Relaxed structures from a DFT study of Y on Ba's site in BaTiO3 (R3m)

They can include metastable forms and reference structures, such as a clean host or a free molecule. Learned potentials proposed many of the starting structures, and made any amorphous part.

A periodic cell (Ba11O36Ti12Y, charge +1), relaxed in r2SCAN with forces of up to 0.13 eV/Å left:
60
Lattice="-5.6797 6.5584 -4.6628 2.8399 8.198 4.6628 5.6797 6.5584 -4.6628" pbc="T T T"
Ba 0.04 9.847 -6.964
O 2.842 9.875 -6.952
O 1.346 12.369 -6.969
O -2.847 9.818 -6.886
O -1.426 12.321 -6.897
O -0.033 14.764 -6.885
O 1.473 17.251 -6.884
Ti -0.019 13.132 -5.96
Ba 2.835 11.485 -4.661
O -2.983 6.569 -4.596
Ba 0.003 6.556 -4.639
O 2.835 6.575 -4.566
O -1.448 9.017 -4.567
O 1.375 9.037 -4.554
O 4.231 9.039 -4.555
O -0.003 11.443 -4.572
O 1.469 13.977 -4.57
O 4.244 13.957 -4.561
Ba 0.004 16.403 -4.626
O 2.863 16.419 -4.55
O -1.447 13.947 -4.541
Ti 5.646 9.784 -3.584
Ti 0.047 9.863 -3.55
Ti 2.862 14.745 -3.57
Ba 0.037 3.269 -2.309
O -1.423 5.769 -2.261
Ba -2.841 8.201 -2.317
Ba 2.838 8.197 -2.301
Ba 0.062 13.108 -2.345
Ba 5.709 13.091 -2.315
O 1.384 5.775 -2.223
O -0.008 8.182 -2.215
O -1.435 10.718 -2.219
O 1.439 10.665 -2.242
O 4.226 10.674 -2.221
O 2.859 13.1 -2.233
O 1.399 15.598 -2.226
O 4.332 15.592 -2.225
O -2.82 13.206 -2.095
O -1.459 15.525 -2.134
Ti 0.016 6.571 -1.23
Ti -2.821 11.446 -1.202
Ti 2.874 11.484 -1.228
Ti 5.73 16.295 -1.152
Ti 0.083 16.411 -1.184
Y -2.433 14.617 -0.261
Ba 2.828 4.922 0.026
Ba 0.016 9.84 0.034
O 1.299 2.345 0.099
O -0.006 4.861 0.095
O 1.436 7.394 0.135
O 2.84 9.823 0.13
O 1.374 12.339 0.079
O 4.297 12.328 0.096
O 7.102 12.386 0.116
O -1.477 12.47 0.093
Ti 2.869 8.199 1.108
Ti 5.725 13.124 1.108
Ti 0.051 13.048 1.185
O 1.469 9.018 2.55

A periodic cell (Ba11O36Ti12Y, charge +1), relaxed in r2SCAN with forces of up to 0.14 eV/Å left:
60
Lattice="-5.6797 6.5584 -4.6628 2.8399 8.198 4.6628 5.6797 6.5584 -4.6628" pbc="T T T"
Ba 0.002 9.849 -6.986
O -2.849 9.807 -6.912
O 2.844 9.8 -6.926
O -1.416 12.322 -6.899
O 1.369 12.325 -6.919
O -0.009 14.754 -6.919
O 1.445 17.264 -6.89
Ti -0.019 13.133 -5.97
Ba -0.007 6.57 -4.669
Ba 2.822 11.483 -4.673
O -3.008 6.572 -4.563
O 2.873 6.585 -4.551
O -1.431 9.028 -4.57
O 1.387 9.037 -4.574
O 4.272 9.029 -4.57
O -0.02 11.449 -4.569
O 1.448 13.989 -4.583
O 4.217 13.985 -4.582
O 2.831 16.456 -4.574
Ti -0.005 9.844 -3.582
Ti 5.66 9.796 -3.606
Ti 2.833 14.709 -3.558
Ba 0.021 13.118 -2.359
Ba 0.002 3.299 -2.338
O -1.423 5.784 -2.265
Ba -2.859 8.206 -2.331
Ba 2.839 8.208 -2.327
O 2.838 13.131 -2.27
Ba 5.678 13.106 -2.342
O 1.386 5.782 -2.243
O -0.011 8.193 -2.236
O -1.448 10.709 -2.23
O 1.44 10.686 -2.237
O 4.213 10.688 -2.234
O -2.822 13.205 -2.161
O 1.362 15.598 -2.228
O 4.314 15.589 -2.239
O -1.486 15.545 -2.118
Ti -0.011 6.565 -1.257
Ti 2.84 11.469 -1.25
Ti -2.847 11.406 -1.198
Ti 0.005 16.425 -1.222
Ti 5.681 16.397 -1.223
Y -2.722 14.581 -0.374
Ba 2.814 4.936 0.014
Ba -0.01 9.852 0.01
Ba 5.668 9.858 0.014
O 1.359 2.453 0.079
O -0.024 4.901 0.078
O 1.427 7.425 0.113
O 4.227 7.428 0.098
O 2.822 9.865 0.116
O 1.345 12.369 0.069
O 4.308 12.355 0.077
O -1.494 12.467 0.076
O 7.153 12.485 0.072
Ti 2.837 8.203 1.072
Ti -0.023 13.157 1.084
Ti 5.701 13.179 1.069
O 1.488 8.98 2.585

A periodic cell (Ba11O36Ti12Y, charge +1), relaxed in r2SCAN with forces of up to 0.11 eV/Å left:
60
Lattice="-5.6797 6.5584 -4.6628 2.8399 8.198 4.6628 5.6797 6.5584 -4.6628" pbc="T T T"
Ba -0.004 9.847 -6.992
O -2.851 9.787 -6.906
O 2.854 9.779 -6.909
O -1.396 12.304 -6.889
O 1.401 12.302 -6.898
O 0.006 14.734 -6.9
O 1.458 17.253 -6.89
Ti 0.003 13.114 -5.964
Ba -2.84 11.471 -4.658
Ba 2.853 11.468 -4.671
O 2.969 6.547 -4.568
O -2.932 6.552 -4.563
O 4.332 8.941 -4.58
O -4.297 8.98 -4.564
O -1.406 9.013 -4.571
O 1.418 9.005 -4.576
O 0.009 11.424 -4.566
O -1.442 13.962 -4.553
O 1.456 13.964 -4.576
O 4.234 13.966 -4.577
O 2.844 16.414 -4.564
O 1.475 18.98 -4.575
Ti 0.008 9.835 -3.575
Ti 5.678 9.781 -3.598
Ti 2.837 14.721 -3.58
Ba 5.667 13.09 -2.353
Ba -0.003 3.301 -2.346
O -1.397 5.77 -2.251
O 1.409 5.772 -2.255
Ba -2.845 8.19 -2.332
Ba 2.851 8.194 -2.336
Ba 0 13.109 -2.346
O 2.839 13.098 -2.258
O 0.002 8.181 -2.233
O -1.444 10.699 -2.233
O 1.445 10.665 -2.242
O 4.221 10.662 -2.244
O 1.36 15.579 -2.233
O 4.314 15.574 -2.228
O -2.843 13.189 -2.127
O -1.503 15.538 -2.089
Ti 0.001 6.554 -1.264
Ti 2.838 11.469 -1.257
Ti -2.839 11.427 -1.203
Ti 0.01 16.405 -1.211
Ti 5.66 16.402 -1.223
Ba 0.003 9.845 0.005
Ba 5.682 9.845 0.004
Ba 2.839 14.743 -0.001
O 0 4.86 0.08
O 1.443 7.396 0.109
O 2.84 9.833 0.116
O 1.364 12.339 0.074
O 4.325 12.339 0.077
O -1.46 12.409 0.088
Ti 2.839 8.195 1.064
Ti -0.038 13.15 1.068
Ti 5.713 13.145 1.075
O 1.486 8.97 2.547
Y 2.789 8.122 4.256

A periodic cell (Ba25O78Ti26Y, charge +1), relaxed in r2SCAN:
130
Lattice="-2.8399 11.4772 -4.6628 -8.5196 -1.6396 -9.3255 -5.6797 6.5584 9.3255" pbc="T T T"
O -9.907 4.112 -11.551
O -9.998 9.048 -11.588
Ti -11.371 9.839 -10.611
Ba -8.525 8.189 -9.309
O -8.507 3.221 -9.237
O -9.956 5.737 -9.219
O -11.354 8.156 -9.224
O -12.799 10.663 -9.222
O -9.898 10.67 -9.228
O -7.112 10.655 -9.223
O -14.191 13.079 -9.217
Ti -8.539 1.57 -8.24
Ti -11.354 6.549 -8.236
Ti -8.504 11.461 -8.241
Ba -8.514 4.893 -6.987
Ba -11.343 9.826 -6.994
Ba -5.666 9.824 -6.971
O -8.533 -0.02 -6.9
O -9.96 2.459 -6.888
O -7.052 2.454 -6.901
O -11.355 4.883 -6.879
O -5.671 4.886 -6.888
O -12.8 7.385 -6.878
O -9.905 7.382 -6.881
O -7.114 7.376 -6.888
O -8.509 9.802 -6.888
O -12.733 12.297 -6.886
O -9.936 12.301 -6.885
Ti -11.345 3.264 -5.909
Ti -5.674 3.263 -5.911
Ti -8.502 8.188 -5.905
Ti -11.32 13.1 -5.914
Ba -8.503 1.629 -4.659
Ba -8.495 11.462 -4.653
O -9.895 4.106 -4.556
O -7.103 4.102 -4.56
O -4.212 4.118 -4.553
Ba -11.341 6.552 -4.647
Ba -5.67 6.553 -4.648
O -12.749 9.029 -4.557
O -7.034 9.035 -4.559
O -4.218 9.132 -4.557
Ba -14.182 11.463 -4.648
O -11.35 11.45 -4.554
O -9.92 13.939 -4.55
O -12.84 13.967 -4.564
O -15.682 14.083 -4.558
O -5.659 1.608 -4.55
O -8.507 6.528 -4.549
O -9.953 9.026 -4.548
O -5.655 11.477 -4.541
Ti -8.487 4.905 -3.581
Ti -2.826 4.883 -3.554
Ti -11.345 9.838 -3.58
Ti -5.628 9.871 -3.576
Ti -14.182 14.729 -3.521
Ba -11.302 3.247 -2.336
Ba -5.643 3.259 -2.316
Ba -14.185 8.183 -2.314
Ba -8.49 8.2 -2.328
Ba -2.841 8.194 -2.311
O -14.221 13.107 -2.256
Ba -11.352 13.107 -2.316
Ba -5.679 13.108 -2.313
O -12.782 15.592 -2.253
O -4.171 0.814 -2.222
O -8.494 3.24 -2.226
O -2.792 3.231 -2.232
O -9.974 5.731 -2.209
O -7.068 5.742 -2.225
O -4.271 5.734 -2.221
O -11.38 8.14 -2.212
O -5.657 8.159 -2.23
O -12.804 10.677 -2.226
O -9.919 10.657 -2.22
O -7.126 10.675 -2.214
O -4.25 10.671 -2.229
O -8.524 13.087 -2.217
O -12.808 5.674 -2.117
Ti -2.789 1.6 -1.197
Ti -5.663 6.548 -1.245
Ti -11.302 6.563 -1.201
Ti -14.202 11.441 -1.228
Ti -8.518 11.473 -1.241
Y -13.892 4.763 -0.306
Ba -8.5 4.907 0.015
Ba -2.834 4.903 0.016
Ba -11.362 9.83 0.015
Ba -5.675 9.829 0.01
Ba -8.515 14.744 0.018
O -1.415 2.449 0.122
O -4.283 2.465 0.112
O -11.52 4.895 0.102
O -5.682 4.883 0.111
O -12.879 7.261 0.098
O -9.948 7.358 0.108
O -7.134 7.383 0.109
O -4.235 7.379 0.115
O -8.527 9.788 0.112
O -12.761 12.306 0.098
O -9.966 12.303 0.115
O -7.078 12.306 0.123
O -11.368 14.718 0.099
Ti -5.667 3.267 1.092
Ti -8.501 8.198 1.107
Ti -11.371 13.103 1.085
Ti -5.659 13.101 1.083
Ba -11.363 6.549 2.348
Ba -5.668 6.549 2.347
Ba -8.517 11.467 2.344
O -4.239 4.107 2.447
O -8.515 6.519 2.448
O -9.947 9.019 2.442
O -7.074 9.017 2.439
O -5.675 11.444 2.442
O -9.898 13.983 2.445
O -7.133 4.108 2.451
O -7.113 13.977 2.458
O -8.484 16.458 2.557
Ti -8.515 4.914 3.434
Ti -5.666 9.838 3.423
Ti -8.506 14.709 3.466
Ba -8.511 8.189 4.686
O -7.074 5.741 4.802
O -4.272 5.741 4.795
O -5.674 8.164 4.804
O -7.115 10.677 4.766
O -8.505 13.123 4.772
Ti -5.657 6.545 5.761
O -7.004 7.328 7.267

A periodic cell (Ba11O36Ti12Y, charge +1), relaxed in HSE06 with forces of up to 0.17 eV/Å left:
60
Lattice="-5.6797 6.5584 -4.6628 2.8399 8.198 4.6628 5.6797 6.5584 -4.6628" pbc="T T T"
Ba 0.03 9.85 -6.986
O -2.852 9.787 -6.864
O 2.843 9.858 -6.938
O -1.431 12.332 -6.874
O 1.332 12.367 -6.93
O -0.04 14.757 -6.872
O 1.492 17.27 -6.86
Ti -0.034 13.138 -5.996
Ba 0.012 6.551 -4.657
Ba 2.851 11.479 -4.686
Ba 0.01 16.412 -4.653
O -2.987 6.551 -4.562
O 2.826 6.578 -4.553
O -0.004 11.427 -4.553
O -1.438 9.019 -4.545
O 4.227 9.05 -4.539
O 1.356 9.051 -4.54
O -1.449 13.956 -4.521
O 1.482 13.987 -4.548
O 4.233 13.965 -4.545
O 2.865 16.41 -4.532
Ti 5.631 9.777 -3.622
Ti 0.027 9.856 -3.595
Ti 2.865 14.747 -3.615
Ba 0.054 13.098 -2.354
Ba 0.031 3.282 -2.322
Ba -2.847 8.196 -2.34
Ba 2.83 8.203 -2.323
Ba 5.703 13.091 -2.334
O -1.419 5.777 -2.246
O 1.371 5.784 -2.201
O -0.007 8.165 -2.195
O -1.441 10.724 -2.193
O 1.456 10.677 -2.223
O 4.219 10.68 -2.2
O 2.852 13.087 -2.22
O 1.387 15.598 -2.201
O 4.356 15.604 -2.206
O -2.812 13.195 -2.076
O -1.438 15.534 -2.112
Ti 0.002 6.564 -1.274
Ti 2.874 11.482 -1.277
Ti -2.813 11.443 -1.23
Ti 5.737 16.31 -1.203
Ti 0.084 16.409 -1.213
Y -2.407 14.594 -0.3
Ba 2.828 4.914 0.007
Ba 0.018 9.831 0.01
O 1.288 2.354 0.116
O -0.002 4.845 0.115
O 1.36 12.345 0.097
O 4.319 12.341 0.121
O 7.099 12.404 0.133
O -1.465 12.465 0.126
O 1.452 7.398 0.158
O 2.845 9.812 0.155
Ti 2.871 8.193 1.074
Ti 0.05 13.042 1.145
Ti 5.729 13.151 1.057
O 1.472 9.022 2.573

A periodic cell (Ba11O36Ti12Y, net moment 1 μB), relaxed in HSE06 with forces of up to 0.17 eV/Å left:
60
Lattice="-5.6797 6.5584 -4.6628 2.8399 8.198 4.6628 5.6797 6.5584 -4.6628" pbc="T T T"
Ba 0.044 9.85 -6.969
O 2.832 9.915 -6.972
O -2.864 9.763 -6.861
O -1.399 12.369 -6.856
O 1.342 12.385 -6.92
O 1.48 17.271 -6.862
Ti -0.02 13.158 -5.976
Ba 0.021 6.561 -4.659
Ba 2.853 11.487 -4.663
O -3 6.562 -4.563
O 2.8 6.657 -4.621
O 1.358 9.064 -4.558
O 4.24 9.062 -4.563
O -0.004 11.441 -4.552
Ba -2.831 11.466 -4.636
O 4.236 13.972 -4.552
Ba 0.011 16.415 -4.632
O 1.453 18.972 -4.558
O -1.447 9.008 -4.545
O -1.439 13.963 -4.517
O 1.484 14.001 -4.548
O 2.856 16.423 -4.54
Ti 5.635 9.777 -3.614
Ti 2.883 14.747 -3.589
Ti 0.081 9.894 -3.548
Ba -2.835 8.2 -2.337
Ba 2.838 8.214 -2.323
O 1.391 10.642 -2.259
Ba 0.069 13.097 -2.347
O 2.841 13.101 -2.261
Ba 5.719 13.096 -2.307
O -1.402 5.777 -2.249
O 1.38 5.758 -2.224
O 0.008 8.14 -2.195
O 5.65 8.235 -2.206
O -1.458 10.712 -2.192
O 4.207 10.673 -2.234
O 1.383 15.595 -2.197
O 4.32 15.611 -2.244
O -2.807 13.185 -2.1
O -1.463 15.523 -2.11
Ti 0.012 6.55 -1.261
Ti -2.837 11.434 -1.202
Ti 2.947 11.532 -1.218
Ti 0.094 16.407 -1.18
Ti 5.73 16.241 -1.144
Y -2.419 14.552 -0.304
Ba 0.029 9.83 0.016
O 4.178 12.262 0.004
O 1.299 2.388 0.119
O 0 4.862 0.111
O 1.459 7.373 0.149
O 2.827 9.784 0.137
O 1.343 12.352 0.078
O -1.466 12.467 0.108
Ti 2.869 8.19 1.086
Ti 0.045 13.029 1.163
Ti 5.746 13.114 1.164
Ba 2.859 11.45 2.339
O 1.46 9.018 2.543

A periodic cell (Ba11O36Ti12Y, charge +1), relaxed in DD-RSH-CAM with forces of up to 0.18 eV/Å left:
60
Lattice="-5.6797 6.5584 -4.6628 2.8399 8.198 4.6628 5.6797 6.5584 -4.6628" pbc="T T T"
Ba 0.031 9.853 -6.988
O -2.85 9.777 -6.859
O 2.849 9.859 -6.941
O -1.44 12.338 -6.875
O 1.316 12.368 -6.916
O 1.505 17.279 -6.851
Ti -0.05 13.139 -5.998
Ba 2.835 11.479 -4.682
Ba 0.021 16.416 -4.657
O -2.982 6.545 -4.562
O 2.828 6.582 -4.556
O -1.44 9.016 -4.542
O 1.343 9.056 -4.536
O 4.22 9.053 -4.545
O -0.017 11.416 -4.547
O -1.454 13.962 -4.522
O 1.491 13.997 -4.545
O 4.226 13.966 -4.546
O 2.874 16.405 -4.531
Ti 5.617 9.764 -3.625
Ti 0.015 9.85 -3.598
Ti 2.866 14.749 -3.615
Ba 0.066 13.095 -2.373
Ba 0.043 3.276 -2.327
Ba -2.863 8.193 -2.345
Ba 2.814 8.209 -2.326
Ba 5.708 13.097 -2.34
O -1.417 5.775 -2.244
O 1.358 5.785 -2.197
O -0.016 8.155 -2.192
O 5.628 8.194 -2.21
O -1.445 10.72 -2.185
O 1.458 10.68 -2.215
O 4.215 10.68 -2.198
O 2.857 13.08 -2.217
O 1.387 15.601 -2.193
O 4.366 15.611 -2.207
O -2.797 13.189 -2.073
O -1.428 15.528 -2.11
Ti -0.008 6.564 -1.276
Ti 2.869 11.479 -1.286
Ti -2.812 11.441 -1.223
Ti 5.744 16.317 -1.211
Ti 0.085 16.416 -1.217
Y -2.384 14.579 -0.31
Ba 2.823 4.912 0.001
Ba 0.031 9.82 0.011
Ba 2.867 14.755 -0.005
O 1.279 2.357 0.119
O -0.008 4.83 0.12
O 4.33 12.344 0.121
O 1.357 12.353 0.106
O 7.1 12.415 0.136
O -1.451 12.461 0.126
O 1.463 7.396 0.163
O 2.857 9.806 0.158
Ti 5.732 13.171 1.044
Ti 2.867 8.195 1.074
Ti 0.049 13.05 1.144
O 1.474 9.026 2.574

A periodic cell (Ba11O36Ti12Y, net moment 1 μB), relaxed in DD-RSH-CAM with forces of up to 0.13 eV/Å left:
60
Lattice="-5.6797 6.5584 -4.6628 2.8399 8.198 4.6628 5.6797 6.5584 -4.6628" pbc="T T T"
Ba 0.047 9.852 -6.965
O -2.865 9.755 -6.853
O 1.334 12.393 -6.916
O 1.485 17.278 -6.85
O -1.394 12.371 -6.846
Ti -0.023 13.165 -5.98
Ba 0.021 6.567 -4.661
Ba 2.845 11.487 -4.672
O -2.999 6.569 -4.569
O 2.802 6.663 -4.628
O 1.35 9.066 -4.553
O 4.239 9.064 -4.569
Ba -2.833 11.461 -4.629
Ba 0.012 16.417 -4.632
O 1.461 18.967 -4.558
O -1.454 9.003 -4.55
O -0.009 11.432 -4.545
O -1.437 13.968 -4.516
O 1.492 14.01 -4.547
O 4.234 13.971 -4.549
O 2.861 16.416 -4.535
Ti 5.625 9.775 -3.619
Ti 2.884 14.751 -3.595
Ti 2.907 4.918 -3.49
Ti 0.084 9.901 -3.544
Ba 0.071 13.096 -2.355
O -2.847 3.369 -2.32
Ba -2.838 8.204 -2.343
Ba 2.829 8.216 -2.323
O 1.384 10.639 -2.265
O 2.844 13.091 -2.261
Ba 5.724 13.094 -2.313
O -1.396 5.778 -2.246
O 1.377 5.754 -2.225
O 0.007 8.13 -2.187
O 5.642 8.232 -2.206
O -1.464 10.713 -2.184
O 4.196 10.67 -2.238
O 1.381 15.594 -2.192
O 4.327 15.616 -2.241
O -2.803 13.184 -2.098
O -1.461 15.521 -2.104
Ti 0.011 6.547 -1.266
Ti -2.844 11.44 -1.194
Ti 2.948 11.537 -1.223
Ti 0.099 16.407 -1.177
Ti 5.733 16.238 -1.145
Y -2.401 14.542 -0.315
Ba 0.033 9.829 0.013
O 4.173 12.253 -0.006
O 1.289 2.393 0.127
O -0.003 4.855 0.114
O 2.831 9.774 0.14
O 1.342 12.357 0.077
O -1.456 12.477 0.11
O 1.468 7.369 0.154
Ti 2.869 8.187 1.084
Ti 0.05 13.032 1.16
Ba 2.863 11.444 2.337
O 1.452 9.022 2.533
